Computed values

formula & space group & case & theory & remark & result & measured \\
\hline
ZnCd3Te4 & P-43m & - & HSE06+D3(BJ) & doubtful: it includes the strain energy of another functional's geometry & ΔE_mix vs. F-43m CdTe and F-43m ZnTe 5.756 meV/atom & - \\
aluminum hydride (AlH3) & R-3c, rhombohedral & - & DFT (PBEsol) & - & hole effective mass (harmonic mean over directions) 1.044 mₑ; G_Hill 47.31 GPa; VRH Young's modulus 99.91 GPa; single-crystal elastic constant C11 86.81 GPa; single-crystal elastic constant C12 -9.53 GPa & - \\
copper gallium diselenide (CuGaSe2) & R-3m, rhombohedral & - & r2SCAN meta-GGA & - & formation energy per atom -0.3 eV/atom & CuGaSe2 (I-42d): formation enthalpy -316.6 kJ/mol \\
molybdenum dihydride (MoH2) & I4/mmm, tetragonal & on the lattice of TiH2 & DFT (PBEsol) & - & θD from the mean sound velocity 594.4 K & - \\
Cu2CaSi2 & I4/mmm, tetragonal & - & DFT (PBEsol) & - & single-crystal elastic constant C33 186.9 GPa; single-crystal elastic constant C44 64.89 GPa; Voigt-Reuss-Hill Poisson ratio ν_VRH 0.257; polycrystalline longitudinal sound velocity 6.208 km s⁻¹; transverse sound velocity vt of the polycrystalline aggregate 3.548 km s⁻¹; θD from the mean sound velocity 467.8 K & - \\
gallium phosphide (GaP) & - & -0.75% biaxial strain in the (001) plane & GW (G0W0@PBE) & - & theoretical E_gap 2.0 eV & unstrained GaP (cubic, F-43m): band gap 2.26 eV (300 K) \\
Cd2CaP2 & P-3m1, trigonal & - & DFT (PBEsol) & - & cell volume per atom 22 Å³/atom & volume 22.28 Å³/atom (diffraction) \\
InGaAlP3 & P3m1 & +0.8% uniaxial strain along [0001] & DFT-LDA & - & me* 0.12 mₑ & - \\
GaBAs2 & P-4m2, tetragonal & -1.2% biaxial strain in the (001) plane & DFT-LDA & doubtful: the gap is so narrow that the bands may be crossed or inverted & theoretical min. direct gap 0.534 eV & - \\
Al2GaN2As & I-4m2, tetragonal & - & PBEsol+D3(BJ) & - & density of states N(E) averaged over approximately EF ± 0.2 eV 0.154 states/eV per atom & - \\
ε-Ti2N & P42/mnm & - & r2SCAN meta-GGA & - & ρ × λ parallel to the c axis 7.396 10⁻¹⁶ Ω m² & - \\
bromargyrite (silver bromide) & - & - & DFT (PBEsol) & - & Voigt-Reuss-Hill Poisson ratio ν_VRH 0.406; polycrystalline longitudinal sound velocity 3.133 km s⁻¹; transverse sound velocity vt of the polycrystalline aggregate 1.248 km s⁻¹; θD from the mean sound velocity 148.3 K & Poisson's ratio 0.401 (treated as isotropic solid), longitudinal speed of sound 2.9 km/s, Debye temperature 144 K (298 K, calorimetric, fitted to room-temperature data) \\
Heusler AlFe2V & - & - & DFT-LDA & - & cell volume per atom 11 Å³/atom & - \\
B3P2N & Imm2, orthorhombic & - & PET-OMAD-S (machine-learned potential) & - & cell volume per atom 10 Å³/atom & - \\
NaCl-type sodium bromide & - & -1% uniaxial strain along [001] & WC & - & E(ε) − E(0) 0.370 meV/atom; uniaxial tensile stress (negative in compression) -0.435 GPa & - \\
half-Heusler PtMgSb & - & - & r2SCAN meta-GGA & - & theoretical E_gap 0.0 eV & - \\
B2 AuZn & Pm-3m & at 20 GPa & DFT (PBEsol) & - & cell volume per atom 14 Å³/atom & AuZn (Pm-3m) at ambient pressure: volume 15.48 Å³/atom (diffraction) \\
Ca2PI & R-3m, rhombohedral & - & PET-OMat-S (machine-learned potential) & - & formation energy per atom -1.5 eV/atom & - \\
Cu3La2AlO6 & C2/m & - & DFT (PBEsol) & - & cell volume per atom 15 Å³/atom & - \\
rutile-type silica & - & -3.6% uniaxial strain along [110], other dimensions held & AM05 & - & hole effective mass (harmonic mean over directions) 1.157 mₑ & - \\
FeSi-type RuSi & P213 & - & DFT (PBEsol) & - & Voigt-Reuss-Hill Poisson ratio ν_VRH 0.293; polycrystalline longitudinal sound velocity 6.755 km s⁻¹; transverse sound velocity vt of the polycrystalline aggregate 3.654 km s⁻¹; θD from the mean sound velocity 517.8 K & - \\
Mo3Cu & Pm-3m & - & PET-OMat-S (machine-learned potential) & - & cell volume per atom 15 Å³/atom & - \\
B1 lanthanum monosulfide & - & +2% biaxial strain in the (001) plane & PET-OMAD-S (machine-learned potential) & - & E(ε) − E(0) 14.21 meV/atom; average in-plane stress (tensile positive) 4.328 GPa & - \\
half-Heusler PtHfGe & - & - & DFT-LDA & - & theoretical min. direct gap 1.353 eV & - \\
Al3NP2 & P3m1, trigonal & -1.6% biaxial strain in the (11-20) plane & r2SCAN meta-GGA & - & unit cell dimension a 3.577 Å; c 8.815 Å; crystal density 2.630 g/cm3; nearest-neighbor distance averaged over all atoms 2.103 Å; smallest first-neighbour distance of nitrogen 1.874 Å; d_max from N to its first coordination shell 2.163 Å & - \\
LiCu2Al & Fm-3m & - & DFT (PBEsol) & - & single-crystal elastic constant C44 86.55 GPa; Voigt-Reuss-Hill Poisson ratio ν_VRH 0.292 & - \\
L10 IrNb & - & - & DFT (PBEsol) & - & cell volume per atom 16 Å³/atom & volume 15.66 Å³/atom (diffraction) \\
TiIr2W & P4/mmm, tetragonal & - & PET-MAD-S 1.6 (machine-learned potential) & - & cell volume per atom 15 Å³/atom & - \\
ordered Hf0.5Zr0.5N & P4/nmm, tetragonal & - & DFT (PBE) & - & density of states N(E) averaged over approximately EF ± 0.2 eV 0.308 states/eV per atom & - \\
L10 PdAu & P4/mmm & - & PET-OMAD-S (machine-learned potential) & - & cell volume per atom 16 Å³/atom & - \\
ordered Ge0.25Si0.75 & P3m1, trigonal & -1.5% uniaxial strain along [0001] & GW (G0W0@PBE) & - & theoretical min. direct gap 1.079 eV & - \\
Al2CuTi & P3m1, trigonal & - & PW91 & doubtful & average vF 2.654 10⁵ m/s & - \\